With LAK, we obtain for RuCo2Ag [P3m1] (P = 9 GPa) (remark: doubtful: the run may have ended in a false, metastable or unconverged electronic or spin state) a net magnetic moment of 1.10 μB per atom.
Calculations on Ga4BAs5 [I-4m2] with revPBE0 yield a theoretical band gap of 1.86 eV.
With OFR2, we obtain for MgHfN2 [R-3m] (under uniaxial strain of -1.5% in the [0001] direction) an energy relative to the unstrained cell of 2.915 meV/atom and a uniaxial stress, positive in tension of -5.482 GPa.
Calculations on CuHg2AlSe4 [I-4] with TASK yield a mean electron effective mass of 0.09 electron masses.
In the lab, WO3 (rhombic, Pbcn) at ambient pressure shows a density of 7.16 g/cm³. With HSE06 hybrid DFT, we obtain for WO3 [Pbcn] (at 6 GPa) a lattice constant a of 7.237 Å, a lattice constant b of 7.553 Å, a lattice constant c of 7.325 Å, a density of 7.693 g/cm³ and a change in volume of -9.361 %.
Calculations on InGa3PBi3 [Pmm2] (fixed InGa3PSb3 cell) with r2SCAN meta-GGA yield a density of states within about 0.2 eV of the Fermi level of 0.067 states/eV per atom.
Experiment gives BaCaGa4O8 (Imm2) at ambient pressure a volume of 14.01 Å³/atom (293 K, diffraction). Calculations on BaCaGa4O8 [Imm2] (at 5 GPa) with GGA-PBEsol yield a volume of 13.1 Å³ per atom.
Calculations on SnTe [Pnma] (-3% biaxial strain in the (100) plane, other dimensions held) with rVV10 yield a density of states within about 0.2 eV of the Fermi level of 0.062 states/eV per atom, an energy relative to the unstrained cell of 16.15 meV/atom and a mean in-plane stress, positive in tension of -2.630 GPa.
With HSE06 hybrid DFT, we obtain for Hf3TiRh4As4 [P-43m] a density of 10.04 g/cm³, a mean distance to the nearest neighbour of 2.572 Å, a lattice constant a of 5.983 Å, a mean distance from Ti to its 4 nearest neighbours of 2.533 Å and a mean distance from Hf to its 4 nearest neighbours of 2.610 Å.
Calculations on LiScRhP [F-43m] with PBEsol+DMFT yield a largest lasting moment of a d shell in the paramagnet of 0.025 μB and a largest instantaneous moment of a d shell of 1.153 μB.
Calculations on Sb3AlPAs3 [R3m] with GGA-PBEsol yield a volume of 29.0 Å³ per atom.
Experiment gives Cr3Si (Pm-3n) a formation enthalpy of -33.7 kcal/mol (cubic). With optB86b-vdW, we obtain for Cr3Si [Pm-3n] a formation energy of -0.34 eV per atom.